At the optB88-vdW level, ordered Ta0.25Nb0.75C (Pmm2) ((100)-plane biaxial strain: +3.6%, cell clamped out of plane) shows an electronic density of states near the Fermi level (within about 0.4 eV) of 0.248 states/eV per atom.
At the rev-vdW-DF2 level, Ge3Sn2C3 (P3m1) (+2.4% uniaxial deformation along [0001]) shows an electronic density of states near the Fermi level (within about 0.2 eV) of 0.321 states/eV per atom, a total energy per atom referenced to zero strain of 2.472 meV/atom and a longitudinal stress in uniaxial tension (+) or compression (−) of 1.908 GPa.
At the PBEsol level, NaCuO (I4/mmm) ((001)-plane biaxial strain: +2%, cell clamped out of plane) shows a computed minimum direct band gap of 1.350 eV.
According to r2SCAN, NbMoSi4 (Cmme) has a V/N of 14.0 Å³ per atom.
At the rev-vdW-DF2 level, ordered Hf0.2Ti0.8N (I4/m) ((100)-plane biaxial strain: -4.5%, cell clamped out of plane) shows a computed Eg of 0.00 eV.
According to PBEsol, Hf2Nb2CrN5 (I4/mmm) (under biaxial strain of -1.2% in the (001) plane) has a lattice constant a of 3.070 angstrom, a length of lattice vector c of 22.00 angstrom, a mass per unit volume of 10.65 g/cc, a mean NN distance of 2.115 angstrom, a shortest center-to-vertex distance in the N coordination polyhedron of 2.042 angstrom and a first-shell N bond distance (max.) of 2.335 angstrom.
At the HSE06@PBE level, Sn3S2Se4 (R3) (under 1.5 GPa pressure) shows a computed minimum direct band gap of 1.453 eV.
In the lab, SiO2 (C2221) shows a volume of 15.08 Å³/atom (diffraction). According to PBEsol+D3, orthorhombic tridymite (SiO2) (C2221) has a V/N of 13.3 Å³ per atom.
At the PBE level, monoclinic HfO2 (P21/c) (under uniaxial strain of +2.4% in the [010] direction, other dimensions fixed) shows a mean NN distance of 2.106 angstrom, a shortest center-to-vertex distance in the Hf coordination polyhedron of 2.072 angstrom and a first-shell Hf bond distance (max.) of 2.327 angstrom.
At the GW (G₀W₀@PBE) level, SrZrO3 (R3m) shows a computed Eg of 5.03 eV.
According to r2SCAN, Sn6SiO8 (P63mc) has a computed minimum direct band gap of 1.983 eV.
In experiments on GeSb4Te7 (P-3m1), the formation enthalpy is -135.32 kJ/mol (layered tetradymite-like, 298 K, silver-saturated, extrapolated from 455-505 K, EMF of galvanic cells). At the PET-OMAD-S (machine-learned potential) level, hexagonal GeSb4Te7 (remark: doubtful: it includes the strain energy of another functional's geometry) shows a formation energy per atom of -0.12 eV per atom.
At the PBEsol level, AuIn2Sn2 (Aea2) (under biaxial strain of +4.5% in the (001) plane) shows a V/N of 24.5 Å³ per atom.
According to rigid-ion Morse (force field), CoAl2O4 (Fd-3m) has a lowest zone-center optical phonon frequency (negative if imaginary) of 192.9 1/cm.
Measurements on unstrained CuI (F-43m) find an electron mass of 0.3 m_e (from emission band temperature shift, exciton-electron collision emission). At the PBEsol level, γ-CuI (F-43m) ((111)-plane biaxial strain: -2.25%, cell clamped out of plane) shows an electron effective mass of 0.15 mₑ.
According to MACE-MPA-0 (machine-learned potential), YFeBC (P4mm) has a GH of 26.53 GPa, a VRH Young's modulus of 75.13 GPa, a second-order elastic constant C11 of 243.8 GPa, a second-order elastic constant C12 of 89.52 GPa, a second-order elastic constant C13 of 107.5 GPa and a second-order elastic constant C33 of 245.4 GPa.
At the PBE level, BaSnHf2O6 (Amm2) (+1.5% uniaxial deformation along [100]) shows a lattice constant a of 8.488 angstrom, a cell parameter along the b axis of 5.894 angstrom, a length of lattice vector c of 5.984 angstrom, a mass per unit volume of 7.864 g/cc, a mean NN distance of 2.163 angstrom and a shortest center-to-vertex distance in the Ba coordination polyhedron of 2.879 angstrom.
At the PET-OMat-S (machine-learned potential) level, Li2InPb (P63/mmc) shows a V/N of 25.6 Å³ per atom.
According to PBE, Be2C (Fm-3m) (-1.5% uniaxial strain along [110]) has a total energy per atom referenced to zero strain of 2.376 meV/atom and a longitudinal stress in uniaxial tension (+) or compression (−) of -7.562 GPa.
At the vdW-DF2 level, a 2D sheet of NiClI (+0.5% in-plane biaxial strain) (remark: doubtful) shows an EA of 6.19 eV.
At the r2SCAN+rVV10 level, Fe2Co3Ag3 (P4mm) (+1.5% uniaxial deformation along [001]) shows an electronic density of states near the Fermi level (within about 0.2 eV) of 0.640 states/eV per atom and a largest local magnetic moment (spin contribution) of 3.127 Bohr magnetons.
At the PBE level, Sn2PbSi (Pmm2) (under biaxial strain of -1.5% in the (001) plane) shows a first-shell Si bond distance (max.) of 2.737 angstrom and a strain along the (001) plane normal of 1.507 %.
Experiment gives SrVO3 (Pm-3m) a volume of 11.35 Å³/atom (diffraction). At the PBE level, cubic SrVO3 (Pm-3m) (AFM stacking of FM (001) layers) shows a V/N of 11.5 Å³ per atom.
According to PET-OMat-S (machine-learned potential), TaNb3N4 (Cmmm) has a formation energy per atom of -0.91 eV per atom.